RbAuSb (Cmcm, no. 63) by r²SCAN → atomic volume 35.9 Å^3/atom
U2Ni2Bi (P4/mbm) by r²SCAN → largest site-resolved magnetic moment 2.17 μB, magnetisation μ0M 0.00 T, absolute value of the spin polarization at EF 0.0 %, energy gain of the FM state over the most stable alternative spin configuration -13 meV per magnetic atom
thiogallate-type CdAl₂S₄ by r²SCAN → density 3.07 g/cm^3, signed distance to the hull of all other phases (positive above) -41 meV per atom [experiment: density = 3.06 g/cm³ (thiogallate)]
Y₂FeNi₆ (R3̄m, no. 166) by r²SCAN → density 7.65 g/cm^3, signed distance to the hull of all other phases (positive above) 20 meV per atom, atomisation energy per atom 4.83 eV per atom, N(EF) 0.56 per eV per atom
TlSbTeSe (P21/c) by r²SCAN → bulk modulus B 18 GPa
Ca₂MgNi₃ (P6₃/mmc, no. 194) by r2SCAN+rVV10 → atomic volume 17.1 Å^3/atom
PaFe (Cmcm, no. 63) by r²SCAN → bulk modulus B 145 GPa
SrClF (R3̄m, no. 166) by HSE06+D3 → atomic volume 22.9 Å^3/atom [experiment: SrClF (P4/nmm): volume = 19.74 Å³/atom (diffraction)]
AcMgZn₂ (Fm3̄m, no. 225) by r²SCAN → magnetic moment per atom 0.00 μB/atom
Ba₂BiCoO₆ (C2, no. 5) by r2SCAN+U → atomic volume 15.0 Å^3/atom
Bi₁₁Sb (Cm, no. 8) by r2SCAN+D4 → density 9.41 g/cm^3, signed distance to the hull of all other phases (positive above) 3 meV per atom, N(EF) 0.06 per eV per atom
Sr₅Sn₂As₆ (Pbam, no. 55) by r²SCAN → E_form -1.08 eV per atom
K₂PtTe (P6₃/mmc, no. 194) by r²SCAN → density 4.76 g/cm^3, atomisation energy per atom 3.02 eV per atom, N(EF) 0.245 per eV per atom
Hg₄FeSe₅ (Cm, no. 8) by r²SCAN → atomic volume 28.1 Å^3/atom
NdVO4 (I41/amd), element: Li by r²SCAN (remark: 4f levels left out) → mean binding energy of lithium in the interstices 1.27 eV per atom, average Li intercalation voltage 1.27 V, ΔV/V0 on Li insertion 4.1 %, lithium uptake in atoms per formula unit 1, energy above competing phases after full Li insertion 54 meV per atom
Li₄SnS₄ (I4₁, no. 80) by r²SCAN → density 2.48 g/cm^3, signed distance to the hull of all other phases (positive above) 73 meV per atom, atomisation energy per atom 3.51 eV per atom [experiment: Li4SnS4 (orthorhombic, Pnma): density = 2.6 g/cm³ (100 K, X-ray density)]